Relaxed structures from a DFT study of interstitial Cl in GaAs (F-43m)

They can include metastable forms, forms that only their symmetry keeps from distorting, and reference structures, such as a clean host or a free molecule. Many lattices were held, and may come from another functional.

A supercell with the defect (32 As, 1 Cl and 32 Ga atoms, charge +1), relaxed in r2SCAN:
65
Lattice="0 11.3437 0 -11.3437 0 0 0 0 11.3437" pbc="T T T"
Ga -0.004 0.04 0.02
Ga -2.832 2.85 0.014
Ga -0.034 5.725 0.019
Ga -2.771 8.438 0.032
Ga -8.506 8.54 0.001
Ga -8.969 3.274 0.463
As -4.257 1.418 1.395
As -1.454 4.295 1.439
As -9.927 7.12 1.421
As -4.269 7.101 1.434
As -1.407 9.928 1.416
As -7.08 9.975 1.39
As -7.079 4.33 1.487
As -10.163 1.481 1.658
Ga -8.525 0.04 2.842
Ga -2.837 0.002 2.824
Ga -5.693 2.806 2.838
Ga -5.69 8.54 2.818
Ga -0.008 8.519 2.846
Ga -8.524 5.725 2.873
Ga -2.871 5.689 2.86
Ga -0.18 2.925 3.019
As -7.077 7.094 4.231
As -9.921 9.928 4.245
As -4.24 9.921 4.232
As -7.102 1.423 4.269
As -1.499 1.397 4.337
As -4.271 4.23 4.252
As -9.945 4.295 4.292
As -1.421 7.091 4.26
Ga -5.672 5.676 5.646
Ga -8.537 8.438 5.609
Ga -5.664 11.323 5.634
Ga -11.329 0.002 5.675
Ga -8.52 2.85 5.671
Ga -2.876 2.836 5.714
Ga -0.022 5.69 5.709
Ga -2.827 8.512 5.666
As -7.039 9.777 6.95
As -9.901 1.418 7.095
As -4.267 1.382 7.105
As -1.414 4.23 7.109
As -7.118 4.299 7.074
As -9.939 7.101 7.108
As -4.224 7.056 7.062
As -1.394 9.921 7.078
Ga -8.47 11.166 8.28
Ga -5.59 2.993 8.428
Ga 0 2.806 8.531
Ga -8.501 5.713 8.525
Ga -2.808 5.677 8.51
Ga -11.323 8.541 8.529
Ga -5.638 8.452 8.476
Ga -2.795 11.323 8.502
As -6.561 0.993 9.4
As -1.43 1.423 9.94
As -9.991 4.329 9.916
As -7.091 7.121 9.929
As -1.392 7.094 9.916
As -4.11 9.776 9.877
As -9.895 9.976 9.919
As -4.235 4.299 9.956
Cl -8.124 1.313 10.969
Ga -5.687 5.713 11.34
Ga -5.44 11.164 11.308

A supercell with the defect (108 As, 1 Cl and 108 Ga atoms, charge +1), relaxed in r2SCAN:
217
Lattice="0 17.0155 0 -17.0155 0 0 0 0 17.0155" pbc="T T T"
Ga -0.006 0.041 0.014
Ga -2.852 2.85 0.017
Ga -5.673 5.68 0.002
Ga -0.084 5.76 0.026
Ga -14.193 8.531 0.014
Ga -8.505 8.513 0.002
Ga -2.854 8.532 0.014
Ga -11.337 11.342 0
Ga -5.641 11.319 0.007
Ga 0 11.356 0.003
Ga -8.412 14.08 0.012
Ga -2.831 14.183 0.003
Ga -5.667 17.01 0.002
Ga -14.656 3.313 0.476
As -9.933 1.414 1.387
As -4.261 1.42 1.424
As -7.091 4.256 1.416
As -1.467 4.294 1.445
As -15.618 7.121 1.438
As -9.928 7.096 1.423
As -4.276 7.111 1.425
As -12.763 9.936 1.423
As -7.094 9.932 1.421
As -1.424 9.943 1.423
As -15.591 12.777 1.411
As -9.924 12.759 1.421
As -4.25 12.766 1.421
As -12.752 15.63 1.387
As -7.083 15.59 1.418
As -1.412 15.607 1.419
As -12.763 4.363 1.514
As -15.827 1.485 1.647
Ga -14.194 0.041 2.843
Ga -8.51 -0.001 2.828
Ga -2.845 0.003 2.84
Ga -11.369 2.812 2.837
Ga -5.677 2.841 2.842
Ga -8.512 5.67 2.834
Ga -11.347 8.519 2.839
Ga -5.688 8.519 2.846
Ga -8.511 11.344 2.842
Ga -14.183 11.356 2.836
Ga -2.84 11.354 2.844
Ga -11.351 14.194 2.823
Ga -5.668 14.179 2.841
Ga 0.002 14.184 2.835
Ga -2.877 5.706 2.86
Ga -14.205 5.761 2.921
Ga -0.019 8.534 2.855
Ga -0.184 2.921 3.02
As -7.096 1.416 4.248
As -9.935 4.242 4.236
As -12.762 12.773 4.246
As -15.598 15.607 4.248
As -9.929 15.601 4.246
As -12.775 1.425 4.272
As -15.625 4.294 4.303
As -4.276 4.263 4.271
As -12.757 7.133 4.299
As -7.102 7.09 4.257
As -1.433 7.106 4.269
As -15.603 9.943 4.26
As -9.925 9.926 4.256
As -4.26 9.932 4.257
As -7.089 12.761 4.251
As -1.418 12.77 4.254
As -4.255 15.596 4.256
As -1.515 1.41 4.352
Ga -5.674 0.001 5.667
Ga -0.004 0.003 5.681
Ga -8.512 2.835 5.666
Ga -14.196 2.851 5.688
Ga -2.901 2.854 5.737
Ga -11.344 5.664 5.67
Ga -5.689 5.68 5.683
Ga -0.024 5.706 5.713
Ga -14.194 8.532 5.69
Ga -8.513 8.506 5.674
Ga -2.848 8.52 5.684
Ga -5.674 11.346 5.673
Ga -11.344 11.35 5.661
Ga -0.007 11.354 5.676
Ga -14.183 14.183 5.667
Ga -8.505 14.18 5.662
Ga -2.836 14.182 5.672
Ga -11.341 17.013 5.672
As -15.604 1.42 7.097
As -9.926 1.418 7.086
As -4.287 1.411 7.123
As -12.765 4.258 7.095
As -7.101 4.25 7.093
As -1.434 4.263 7.112
As -15.604 7.111 7.112
As -9.926 7.078 7.085
As -4.26 7.091 7.097
As -12.755 9.926 7.079
As -7.088 9.921 7.086
As -1.421 9.932 7.096
As -15.6 12.766 7.086
As -9.918 12.757 7.075
As -4.251 12.76 7.087
As -12.762 15.596 7.085
As -7.084 15.592 7.079
As -1.42 15.596 7.091
Ga -2.831 0.001 8.51
Ga -11.342 2.836 8.504
Ga -5.685 2.84 8.521
Ga -0.005 2.841 8.513
Ga -14.181 5.68 8.51
Ga -8.511 5.668 8.509
Ga -2.847 5.68 8.525
Ga -11.342 8.503 8.494
Ga -5.674 8.508 8.51
Ga -0.01 8.519 8.525
Ga -14.186 11.32 8.477
Ga -8.502 11.34 8.498
Ga -2.837 11.346 8.51
Ga -11.338 14.169 8.486
Ga -5.665 14.178 8.501
Ga -0.005 14.179 8.504
Ga -14.181 17.01 8.503
Ga -8.496 17.012 8.488
As -12.757 1.411 9.918
As -7.083 1.406 9.919
As -1.412 1.416 9.932
As -15.595 4.256 9.927
As -9.932 4.252 9.93
As -4.257 4.25 9.937
As -12.764 7.1 9.92
As -7.087 7.08 9.923
As -1.42 7.09 9.938
As -15.601 9.932 9.93
As -9.914 9.907 9.908
As -4.25 9.921 9.925
As -12.745 12.705 9.868
As -7.077 12.751 9.913
As -1.415 12.761 9.925
As -15.597 15.59 9.919
As -9.901 15.577 9.894
As -4.242 15.592 9.92
Ga -14.192 14.08 11.248
Ga -17.007 -0.001 11.347
Ga -14.174 2.832 11.329
Ga -8.48 2.839 11.316
Ga -2.83 2.835 11.348
Ga -17.013 5.67 11.348
Ga -11.343 5.692 11.335
Ga -5.673 5.669 11.348
Ga -14.182 8.513 11.341
Ga -8.498 8.501 11.334
Ga -2.838 8.506 11.349
Ga -11.333 11.315 11.318
Ga -5.661 11.34 11.339
Ga -0.006 11.344 11.347
Ga -8.491 14.165 11.327
Ga -2.825 14.18 11.342
Ga -11.322 16.989 11.291
Ga -5.652 17.012 11.332
As -12.701 15.432 12.605
As -9.881 1.384 12.718
As -9.892 12.713 12.728
As -7.058 15.577 12.737
As -15.566 1.414 12.769
As -4.25 1.418 12.762
As -1.4 4.242 12.772
As -12.783 4.281 12.751
As -7.094 4.252 12.768
As -15.602 7.096 12.764
As -9.924 7.096 12.76
As -4.249 7.079 12.762
As -12.76 9.927 12.755
As -7.071 9.907 12.75
As -1.42 9.926 12.762
As -15.6 12.759 12.76
As -4.239 12.757 12.754
As -1.41 15.601 12.765
Ga -14.145 16.813 13.943
Ga -11.228 2.952 14.064
Ga -11.309 14.102 14.145
Ga -5.668 2.836 14.178
Ga -0.001 2.811 14.205
Ga -14.172 5.711 14.197
Ga -8.499 5.692 14.179
Ga -2.833 5.664 14.18
Ga -11.335 8.523 14.171
Ga -5.657 8.503 14.178
Ga -0.003 8.519 14.183
Ga -14.179 11.342 14.173
Ga -8.482 11.315 14.17
Ga -2.824 11.35 14.18
Ga -17.002 14.195 14.187
Ga -5.649 14.168 14.175
Ga -8.454 16.989 14.158
Ga -2.836 17.013 14.178
As -12.225 0.956 15.061
As -9.769 15.432 15.537
As -7.082 1.411 15.593
As -1.436 1.425 15.612
As -9.914 4.281 15.619
As -4.259 4.258 15.601
As -15.693 4.363 15.599
As -12.766 7.126 15.602
As -7.084 7.1 15.601
As -1.462 7.133 15.593
As -15.602 9.936 15.599
As -9.918 9.927 15.597
As -4.243 9.926 15.592
As -7.032 12.705 15.581
As -12.755 12.754 15.591
As -1.41 12.773 15.598
As -15.567 15.631 15.589
As -4.249 15.596 15.599
Cl -13.775 1.37 16.614
Ga -8.493 2.832 17.01
Ga -11.361 5.711 17.008
Ga -14.166 14.186 17.002
Ga -11.107 16.812 16.981

A supercell with the defect (32 As, 1 Cl and 32 Ga atoms, charge +1), relaxed in HSE06 with r2SCAN's correction to the forces for the k-mesh:
65
Lattice="0 11.3332 0 -11.3332 0 0 0 0 11.3332" pbc="T T T"
Ga -0.002 0.041 0.016
Ga -2.828 2.847 0.012
Ga -0.035 5.719 0.018
Ga -2.767 8.432 0.03
Ga -8.956 3.27 0.456
As -4.25 1.418 1.393
As -1.45 4.29 1.435
As -9.916 7.114 1.417
As -4.263 7.095 1.429
As -1.403 9.922 1.411
As -7.073 9.967 1.385
As -7.07 4.329 1.485
As -10.146 1.482 1.647
Ga -8.515 0.041 2.836
Ga -2.833 0.002 2.82
Ga -5.686 2.805 2.834
Ga -5.684 8.533 2.814
Ga -0.007 8.511 2.841
Ga -8.517 5.72 2.87
Ga -2.867 5.684 2.856
Ga -0.175 2.92 3.01
As -4.265 4.227 4.247
As -7.069 7.089 4.225
As -9.91 9.921 4.237
As -4.235 9.913 4.226
As -7.093 1.422 4.261
As -1.494 1.398 4.328
As -9.934 4.291 4.285
As -1.418 7.086 4.252
Ga -5.667 5.671 5.64
Ga -8.528 8.433 5.602
Ga -5.658 11.314 5.627
Ga -11.319 0.001 5.666
Ga -8.511 2.847 5.662
Ga -2.872 2.832 5.706
Ga -0.022 5.684 5.701
Ga -2.825 8.504 5.659
As -7.031 9.771 6.942
As -9.892 1.418 7.084
As -4.262 1.382 7.096
As -1.413 4.227 7.099
As -7.11 4.294 7.065
As -9.928 7.095 7.098
As -4.22 7.051 7.054
As -1.392 9.913 7.069
Ga -8.466 11.156 8.27
Ga -5.582 2.988 8.417
Ga -0.001 2.805 8.52
Ga -8.493 5.708 8.514
Ga -2.806 5.672 8.501
Ga -5.633 8.447 8.467
Ga -11.312 8.533 8.518
Ga -2.793 11.314 8.492
As -6.557 0.989 9.392
As -1.427 1.422 9.927
As -9.983 4.328 9.904
As -4.231 4.294 9.945
As -7.083 7.114 9.917
As -1.39 7.089 9.903
As -4.107 9.77 9.865
As -9.884 9.967 9.907
Cl -8.112 1.31 10.952
Ga -5.68 5.708 11.328
Ga -8.497 8.531 11.331
Ga -5.434 11.154 11.299

A supercell with the defect (32 As, 1 Cl and 32 Ga atoms, charge +1), relaxed in PBEsol with r2SCAN's correction to the forces for the k-mesh:
65
Lattice="0 11.3667 0 -11.3667 0 0 0 0 11.3667" pbc="T T T"
Ga 0 0.042 0.016
Ga -2.835 2.858 0.013
Ga -0.023 5.731 0.013
Ga -2.771 8.449 0.035
Ga -8.523 8.561 -0.001
Ga -8.984 3.269 0.459
As -4.263 1.423 1.395
As -1.45 4.307 1.436
As -9.943 7.135 1.419
As -4.278 7.118 1.44
As -7.093 10.003 1.387
As -1.405 9.951 1.415
As -7.083 4.334 1.481
As -10.185 1.48 1.661
Ga -8.54 0.041 2.842
Ga -2.841 0.003 2.824
Ga -5.703 2.808 2.843
Ga -0.006 8.534 2.848
Ga -5.703 8.566 2.822
Ga -8.537 5.732 2.867
Ga -2.874 5.7 2.865
Ga -0.186 2.935 3.029
As -7.089 7.109 4.231
As -4.246 9.946 4.24
As -9.939 9.95 4.247
As -7.116 1.425 4.277
As -1.507 1.397 4.349
As -4.276 4.235 4.258
As -9.96 4.307 4.293
As -1.422 7.107 4.265
Ga -8.559 8.45 5.614
Ga -5.677 11.346 5.648
Ga -11.348 0.002 5.683
Ga -2.893 2.837 5.735
Ga -8.537 2.857 5.677
Ga -5.679 5.69 5.65
Ga -0.023 5.7 5.717
Ga -2.832 8.532 5.675
As -7.053 9.791 6.959
As -9.92 1.423 7.105
As -4.292 1.384 7.134
As -1.416 4.235 7.119
As -7.135 4.318 7.077
As -9.964 7.119 7.121
As -4.23 7.072 7.072
As -1.397 9.946 7.089
Ga -8.485 11.193 8.294
Ga -0.002 2.808 8.545
Ga -5.611 3.02 8.454
Ga -8.519 5.73 8.538
Ga -2.808 5.691 8.522
Ga -5.648 8.471 8.491
Ga -11.345 8.567 8.546
Ga -2.806 11.347 8.52
As -6.561 0.992 9.404
As -10.005 4.333 9.924
As -7.105 7.14 9.948
As -1.388 7.109 9.931
As -4.115 9.79 9.894
As -9.91 10.004 9.937
As -1.435 1.425 9.959
As -4.235 4.319 9.978
Cl -8.149 1.278 10.999
Ga -5.451 11.191 11.327
Ga -5.696 5.73 11.361
